Simulation summary

SCAN run on Li₂LuBiTe₄ (No. 10) finished: hole mass (harmonic mean over directions) = 0.266 m_e
LDA (VWN) run on Co₄Zn (No. 87), at 12 GPa finished: net magnetic moment = 1.12 μB per atom
mBJ run on Mg₂SiGeO₆ (No. 146) finished: mean electron effective mass = 0.50 electron masses
GGA-PBEsol run on MnPtF₆ (No. 148), +1% uniaxial strain along [11-20] finished: volume = 14.0 Å³ per atom [measured: unstrained MnPtF6 (R-3): volume = 13.30 Å³/atom (diffraction)]
GGA-PBEsol run on Cs₂MgPbS₄ (No. 121) finished: bulk modulus = 23 GPa
r2SCAN+SOC run on Sc₆As₂PSe₃ (No. 12) finished: formation energy = -1.79 eV per atom
vdW-DF3-opt1 run on Pd₂AuZn₃ (No. 123) finished: density of states within about 0.2 eV of the Fermi level = 0.277 states/eV per atom
mBEEF run on Ag₂Ga₂SeTe₃ (No. 5) (remark: doubtful: it includes the strain energy of another functional's geometry) finished: formation energy = -0.39 eV per atom
r2SCAN meta-GGA run on Ti4Ta4CrMo (P-1) finished: density of states within about 0.4 eV of the Fermi level = 1.194 states/eV per atom, highest zone-centre vibration of the computed cell = 262.6 cm⁻¹, energy of mixing from Ti2Ta2Mo and Ti2Ta2Cr in the C2/m structure = 5.767 meV/atom
GGA-PBEsol run on Mg3SSe2 (Immm), +2% biaxial strain in the (001) plane finished: volume = 19.8 Å³ per atom
MS-B86bl run on Mn₃ZnC (No. 221), -1.2% biaxial strain in the (110) plane finished: net magnetic moment = 1.87 μB per atom [measured: unstrained Mn3ZnC (perovskite, Pm-3m): saturation moment per atom = 0.948 μB (printed per Mn atom)]
r2SCANh run on Ga₂Se₂Te (No. 109), -1.5% biaxial strain in the (110) plane finished: theoretical smallest direct gap = 2.675 eV, energy relative to the unstrained cell = 1.993 meV/atom, mean in-plane stress, positive in tension = -0.751 GPa
r2SCAN+D3(BJ) run on 1T-ZrS₂ finished: mean lattice thermal conductivity at 300 K = 13.41 W/(m K), lattice thermal conductivity across the c axis at 300 K = 18.20 W/(m K), lattice thermal conductivity along the c axis at 300 K = 3.826 W/(m K), mean lattice thermal conductivity at 300 K with a single isotope of each element = 13.63 W/(m K) [measured: thermal conductivity = 2.22 W/(m K)]
r2SCAN+rVV10 run on Hf6N2O (P-31m), on the lattice of Ti6N2O finished: theoretical band gap = 0.00 eV
GGA-PBEsol run on La₂AgZn₃ (No. 8) finished: longitudinal speed of sound in a polycrystal = 3.445 km/s, transverse speed of sound in a polycrystal = 1.565 km/s, elastic Debye temperature = 187.9 K
GGA-PBEsol run on Cr3Si (Fm-3m) finished: density of states within about 0.2 eV of the Fermi level = 0.844 states/eV per atom, mean Fermi velocity = 2.956 10⁵ m/s, spin polarisation near the Fermi level = -2.39 %, shear modulus (Hill average) = 92.58 GPa, Young's modulus (Hill average) = 245.3 GPa, elastic constant C11 = 300.3 GPa [measured: Cr3Si (Pm-3n): shear modulus = 137 GPa, Young's modulus = 351 GPa]
rev-vdW-DF2 run on Ag₂PbCl₄ (No. 12) (remark: doubtful: it includes the strain energy of another functional's geometry) finished: formation energy = -0.84 eV per atom
HSE06+D3(BJ) run on HfSn₃S₃Se₅ (No. 156), +0.5% uniaxial strain along [11-20] finished: theoretical smallest direct gap = 1.492 eV, energy relative to the unstrained cell = 0.217 meV/atom, uniaxial stress, positive in tension = 0.594 GPa
r2SCAN+SOC run on MgZnSn₂P₃Sb (No. 1) finished: volume = 25.8 Å³ per atom
DFT-LDA run on TeAsI (P63mc) (remark: without LO-TO splitting) finished: highest zone-center phonon frequency = 224 cm⁻¹
GGA-PBEsol run on Cs2RbTlCl4 (I4/mmm) finished: mean electron effective mass = 0.69 electron masses
DFT-LDA run on Hf₂ZrC (No. 12) (remark: doubtful: it includes the strain energy of another functional's geometry) finished: energy of mixing from Zr3C and Hf3C in the Immm structure = 7.875 meV/atom
GGA-PBEsol run on CsLiZn₂P₂ (No. 164) finished: lowest optical phonon at the zone centre (negative if imaginary) = 58.98 cm⁻¹
r2SCAN meta-GGA run on NiCuP₂ (No. 164) finished: volume = 13.3 Å³ per atom